| compound | space group | system | method | remark | result | lab value |
|---|---|---|---|---|---|---|
| CoFe2Si | Fm-3m | - | r2SCAN | - | D(E) averaged from about 0.2 eV below to about 0.2 eV above EF 0.694 states/eV per atom; average electron speed at the Fermi level 4.331 10⁵ m/s; degree of spin polarisation around EF -52.27 %; maximum atom-resolved spin moment 2.342 μ_B | - |
| Sc2SbTe | Pmmn | on the lattice of Sc2SbSe | HSE06 | - | D(E) averaged from about 0.2 eV below to about 0.2 eV above EF 0.354 states/eV per atom | - |
| Ba2Au4Zn3Ga | P-4m2, #115 | +3% isotropic strain within the (001) plane | mBEEF | - | D(E) averaged from about 0.2 eV below to about 0.2 eV above EF 0.349 states/eV per atom | - |
| YGe2 | I41/amd, #141 | - | GAM | - | D(E) averaged from about 0.2 eV below to about 0.2 eV above EF 0.401 states/eV per atom | - |
| Mo2Cr2C3 | C2/m, #12 | - | LDA | - | D(E) averaged from about 0.2 eV below to about 0.2 eV above EF 0.687 states/eV per atom | - |
| IrPtCo3Al5 | P4mm | - | HSE06 | doubtful | D(E) averaged from about 0.2 eV below to about 0.2 eV above EF 0.116 states/eV per atom | - |
| PbHg2Se2Te | Immm | - | r2SCAN | - | D(E) averaged from about 0.2 eV below to about 0.2 eV above EF 0.301 states/eV per atom | - |
| AlB3As4 | R3m, #160 | under uniaxial strain of +3% in the [1-100] direction | GFN1-xTB (tight binding) | - | D(E) averaged from about 0.2 eV below to about 0.2 eV above EF 0.036 states/eV per atom; energy relative to the unstrained structure 7.905 meV/atom; uniaxial tensile stress (negative in compression) 5.637 GPa | - |
| LaO2 | P42/mnm, #136 | - | WC | doubtful: a missing or small moment may come from starting with too little spin, or none | D(E) averaged from about 0.2 eV below to about 0.2 eV above EF 0.299 states/eV per atom; relative energy vs. the C2/m polymorph 461.4 meV/atom | - |
| Ga4NAsSb2 | P3m1, #156 | - | OFR2 | - | D(E) averaged from about 0.2 eV below to about 0.2 eV above EF 0.192 states/eV per atom | - |
| MgBiF6 | R-3m, #166 | 8 GPa | PBEsol | - | D(E) averaged from about 0.2 eV below to about 0.2 eV above EF 0.305 states/eV per atom | - |
| MoSi2-type Zr2Pd | I4/mmm | - | WC | - | D(E) averaged from about 0.2 eV below to about 0.2 eV above EF 0.714 states/eV per atom; average electron speed at the Fermi level 4.101 10⁵ m/s | - |
| YLuSi2 | Amm2, #38 | - | PBEsol | - | D(E) averaged from about 0.2 eV below to about 0.2 eV above EF 0.494 states/eV per atom; average electron speed at the Fermi level 4.661 10⁵ m/s; modulus of rigidity (Hill average) 69.57 GPa; E_Hill 169.2 GPa; Poisson's ratio (Voigt–Reuss–Hill average) 0.216; polycrystalline longitudinal sound velocity 5.408 km s⁻¹ | - |
| Mn3Ge | P63/mmc, #194 | - | PBEsol | - | D(E) averaged from about 0.2 eV below to about 0.2 eV above EF 1.285 states/eV per atom; degree of spin polarisation around EF 51.72 %; maximum atom-resolved spin moment 1.461 μ_B; MAE (positive for easy axis) -0.152 meV/atom; uniaxial magnetocrystalline anisotropy constant Ku (positive for easy axis) -2.121 MJ/m³; μ_orb of the most magnetic element 0.013 μ_B | ordered moment = 2.4 μB (D0_19, for Mn, 77 K, composition Mn3.4Ge); Mn3Ge (D0_22, I4/mmm): magnetic anisotropy constant = 0.91 MJ/m³ (298 K) |
| Ta7Si | I4/mmm, #139 | - | PBEsol | - | D(E) averaged from about 0.2 eV below to about 0.2 eV above EF 1.019 states/eV per atom | - |
| Fe3Ni7 | C2/m | +3% biaxial strain in the (001) plane | HSE03 | - | D(E) averaged from about 0.2 eV below to about 0.2 eV above EF 0.229 states/eV per atom; degree of spin polarisation around EF 2.82 %; maximum atom-resolved spin moment 3.505 μ_B | - |
| InScSe2 | P4/mmm, #123 | - | PBEsol | - | D(E) averaged from about 0.2 eV below to about 0.2 eV above EF 0.671 states/eV per atom; average electron speed at the Fermi level 5.099 10⁵ m/s; modulus of rigidity (Hill average) 21.60 GPa; E_Hill 58.25 GPa; elastic constant C11 95.52 GPa; elastic constant C12 64.40 GPa | - |
| Ni5Co2Sn | I4/mmm | at 10 GPa | HSE03 | - | D(E) averaged from about 0.2 eV below to about 0.2 eV above EF 0.391 states/eV per atom; degree of spin polarisation around EF -38.07 %; maximum atom-resolved spin moment 2.215 μ_B | - |
| tetragonal Rh2CoSb | - | - | HSE06 | - | D(E) averaged from about 0.2 eV below to about 0.2 eV above EF 0.249 states/eV per atom; degree of spin polarisation around EF -6.08 %; maximum atom-resolved spin moment 2.319 μ_B | ordered moment = 1.95 μB (single crystal, for Co, 25 K, XMCD sum rules) |
| α-TiAu | - | -2% isotropic strain within the (001) plane | HSE06 | - | D(E) averaged from about 0.2 eV below to about 0.2 eV above EF 0.360 states/eV per atom; average electron speed at the Fermi level 6.169 10⁵ m/s | - |
| Zr2Ta2Ge3 | C2/m, #12 | - | r2SCAN | - | D(E) averaged from about 0.2 eV below to about 0.2 eV above EF 0.393 states/eV per atom | - |
| Au6BBi2 | Fm-3m | on the lattice of Pd6BBi2 | PBEsol | - | D(E) averaged from about 0.2 eV below to about 0.2 eV above EF 0.329 states/eV per atom | - |
| FeCo2Ga | P4/mmm | - | MS-PBEl | - | D(E) averaged from about 0.2 eV below to about 0.2 eV above EF 0.299 states/eV per atom; average electron speed at the Fermi level 4.838 10⁵ m/s; degree of spin polarisation around EF 48.93 %; maximum atom-resolved spin moment 2.800 μ_B | - |
| VCo3 | I4/mmm, #139 | - | PBEsol | - | D(E) averaged from about 0.2 eV below to about 0.2 eV above EF 1.159 states/eV per atom; average electron speed at the Fermi level 2.334 10⁵ m/s; degree of spin polarisation around EF -20.54 %; maximum atom-resolved spin moment 0.931 μ_B | - |